Calculated properties

RhIn$_{2}$ (I4/mcm) | DFT-HSE06 (remark: without LO-TO splitting) | top zone-centre optical mode 231 cm⁻¹
Hg$_{3}$S$_{2}$Te (Imm2) | DFT (LDA) (remark: without LO-TO splitting) | top zone-centre optical mode 280 cm⁻¹
Cd$_{2}$MgS$_{3}$ (Imm2) | DFT-PBEsol (remark: without LO-TO splitting) | top zone-centre optical mode 340 cm⁻¹
Pt3SeS3Te2 (P3m1), +1.2% biaxial strain in the (0001) plane | rVV10 (remark: without LO-TO splitting) | top zone-centre optical mode 277 cm⁻¹
Ta$_{2}$GeB (P6$_{3}$/mmc) | DFT-PBEsol (remark: without LO-TO splitting) | top zone-centre optical mode 668 cm⁻¹
PtI$_{2}$Br$_{2}$ (P2/m) | DFT (LDA) (remark: without LO-TO splitting) | top zone-centre optical mode 208 cm⁻¹
tetragonal strontium titanium trioxide | DFT-r2SCAN (remark: without LO-TO splitting) | top zone-centre optical mode 835 cm⁻¹ [experiment: SrTiO3 (cubic perovskite, Pm-3m): highest zone-centre phonon = 544 cm⁻¹ (single crystal, 300 K, infrared ellipsometry)]
KHBr$_{2}$ (R-3m), -3.6% strain applied along the [1-100] axis | DFT-PBEsol (remark: without LO-TO splitting) | top zone-centre optical mode 974 cm⁻¹
BaSrSc$_{4}$S$_{4}$Se$_{4}$ (C222), at a pressure of 4 GPa | PET-OMAD-S (machine-learned potential) (remark: without LO-TO splitting) | top zone-centre optical mode 401 cm⁻¹
ordered Ba$_{0.25}$Ca$_{0.75}$Se (P4/mmm), at a pressure of 6 GPa | DFT-PBEsol (remark: without LO-TO splitting) | top zone-centre optical mode 265 cm⁻¹
HfFe$_{5}$ (F-43m), at a pressure of 2.5 GPa | PET-OMat-S (machine-learned potential) (remark: without LO-TO splitting) | top zone-centre optical mode 398 cm⁻¹
Sr$_{2}$CuSi (Amm2) | DFT-PBEsol (remark: without LO-TO splitting) | top zone-centre optical mode 315 cm⁻¹
Ge$_{3}$SeTe$_{2}$ (C2/c) | PET-OMat-S (machine-learned potential) (remark: without LO-TO splitting) | top zone-centre optical mode 160 cm⁻¹
černýite (copper cadmium tin sulphide), +2.4% strain applied along the [100] axis | DFT-PBEsol (remark: without LO-TO splitting) | top zone-centre optical mode 337 cm⁻¹
BaZrRhAl (F-43m) | DFT-PBEsol (remark: without LO-TO splitting) | top zone-centre optical mode 231 cm⁻¹
ZnCdHg$_{2}$Te$_{4}$ (P-42m) | DFT-r2SCAN (remark: without LO-TO splitting) | top zone-centre optical mode 161 cm⁻¹